DFT results

Crystal & Theory & Calculated band gap Eg [eV] & expt. \\
\hline
ilmenite ZnSnO₃ & HSE06 hybrid DFT & 3.36 & optical gap 3.7 eV (at an unstated temperature, by optical absorption) \\